Computed values

MgZn5S2Te4 in Cm; r2SCAN+rVV10; V/N: 26 Å³ per atom
ordered Al0.25In0.75N in P-43m, No. 215; HSE; V/N: 14 Å³ per atom
TaNb3AsBi3 in Pmm2, -1.2% uniaxial strain along [010]; HSE; V/N: 21 Å³ per atom
YZnAsO in R-3m, No. 166; GGA-PBEsol; V/N: 17 Å³ per atom
Al2Se3 in P3m1; rev-vdW-DF2; V/N: 23 Å³ per atom; vs expt.: Al2Se3 (Cc): volume 24.63 Å³/atom (diffraction)
Ti2Ru3Ga in P4/mmm, No. 123; HSE; V/N: 14 Å³ per atom
ZrTaB4 in Immm, No. 71; MS-B86bl; V/N: 10 Å³ per atom
Sr2PN in Cm, No. 8; GGA-PBEsol; V/N: 26 Å³ per atom
Mg2ScCu in P4mm, No. 99; GGA-PBEsol; V/N: 19 Å³ per atom
Cu2SiSe3 in Imm2, No. 44, external pressure of 2 GPa; r²SCAN; V/N: 20 Å³ per atom
HfRu2Si2 in I4/mmm, No. 139; PET-OMat-S (machine-learned potential); V/N: 16 Å³ per atom
Ni3Zn in P4/mmm; MACE-MPA-0 (machine-learned potential); V/N: 11 Å³ per atom
A15 Mo3Ir, uniaxial strain ∥ [111]: -2%; r²SCAN; V/N: 15 Å³ per atom
La3Pt6CuAu2 in C2/m; GGA-PBEsol; V/N: 19 Å³ per atom
Hg3PI3 in Pm, No. 6; HSE; V/N: 37 Å³ per atom
ordered GaP0.5Sb0.5 in R3m, No. 160, +1.2% equibiaxial strain in (0001); LDA; V/N: 24 Å³ per atom
delafossite copper indium oxide; LDA; V/N: 13 Å³ per atom; vs expt.: volume 13.60 Å³/atom (diffraction)
chalcopyrite silver aluminum ditelluride; PET-OMAD-S (machine-learned potential); V/N: 30 Å³ per atom; vs expt.: volume 29.31 Å³/atom (diffraction)
GeSb2Te4 (GST-124) in R3m, No. 160; rev-vdW-DF2; V/N: 32 Å³ per atom
GeSi6C in R3m, No. 160, external pressure of 10 GPa; HSE; V/N: 17 Å³ per atom
Sb2Se2ICl in C2/m, No. 12; BEEF-vdW; V/N: 34 Å³ per atom
Sr2CN2F2 in P-3m1, No. 164; WC; V/N: 17 Å³ per atom
Pt2PdSn in P4/mmm; GGA-PBEsol; V/N: 16 Å³ per atom
BiTeH in P-1; LDA; V/N: 27 Å³ per atom